Computed values

NaInSe2 (I-42d)
functional: r²SCAN+rVV10
volume: 29.4 Å³/atom
experiment: NaInSe2 (R-3m): volume 23.79 Å³/atom (diffraction)

La2CdO4 (Fd-3m)
functional: perturbation theory (r²SCAN)
electronic permittivity, as AMSET was given it: 4.1

Zn3In2Te6 (R3)
functional: r²SCAN+rVV10
volume: 31.5 Å³/atom

Ba7As3 (P6_3mc)
functional: r²SCAN
remark: the magnetic order is undecided
largest atomic moment: 0.09 μB
magnetisation: 0.03 T
size of the spin polarisation at Fermi level: 98 %